Computed values

When the (11-20) ZnSiN2 surface (space group R3m, #160) (4.6-Å-thick slab) is calculated with HSE06@PBE, the electron affinity is 4.2 eV. We ran HSE06@PBE on neutral molybdenum on the sulfur site in WMoS2Se2 (space group P-6m2, #187) (24-atom supercell) and found that its calculated widest gap near the Fermi level is 0.765 eV, its calculated gap between filled and empty levels is 0.765 eV, its net spin moment of the cell is 2 μB and its largest spin moment on one atom is 1.598 μB. Experimentally, WMoS2Se2 (alloy, P63/mmc) has an optical gap of 1.74 eV (nanostructure, UV-Vis absorbance). We ran DFT (PBEsol) on a neutral Sb-on-In antisite in InAlAsSb (space group P3m1) (36-atom cell, from the pure elements) and found that its formation energy is 1.4 eV. We ran DFT-LDA on a sheet of SiS2 (space group P42/nmc) (3 layers) and found that its electron affinity is 4.3 eV. When a neutral yttrium vacancy in YSc2InN4 (space group I-4m2, #119) (32-atom supercell) is calculated with PW91 (remark: doubtful: the moment doesn't fit the electron count, so bands are partly filled on this k-mesh), the calculated widest gap near the Fermi level is 0.923 eV and the calculated gap between filled and empty levels is 0.000 eV. We ran HSE06 hybrid DFT on the (11-20) CsCrS2 surface (space group R-3m, #166) (7.3-Å-thick slab) and found that its calculated band gap is 1.6 eV. We ran DFT (PBEsol) on the (0 0 1) B27 TiSi surface (5.0-Å-thick slab) and found that its mean distance to the nearest neighbour is 2.454 Å, its distance between the film's outermost nuclei is 4.302 Å and its shortest distance between two atoms is 2.372 Å. When TiNbNi2Al4 (space group Pmm2) is calculated with RPBE, the density of states within about 0.4 eV of the Fermi level is 0.791 states/eV per atom. When the (1 1 0) β-Mn2V2O7 surface (space group C2/m, #12) (10.2-Å-thick slab) is calculated with DFT (PBE), the electron affinity is 4.8 eV. Experimentally, Mn2V2O7 (phase not stated) has an electron affinity of 3.9 eV (film, n-type, undoped, UPS and optical gap). When Nb6PbSi (space group Pm-3, #200) is calculated with DFT (PBEsol), the formation energy is -0.1 eV/atom. When an isolated sheet of SnPtTeSSe2 is calculated with HSE06@PBE (remark: doubtful), the ionization potential is 5.8 eV. We ran revTPSS on the (0 0 1) monoclinic AgO surface (10.7-Å-thick slab) (remark: doubtful: the gap is so narrow that the bands may be crossed or inverted) and found that its calculated smallest direct gap is 0.198 eV.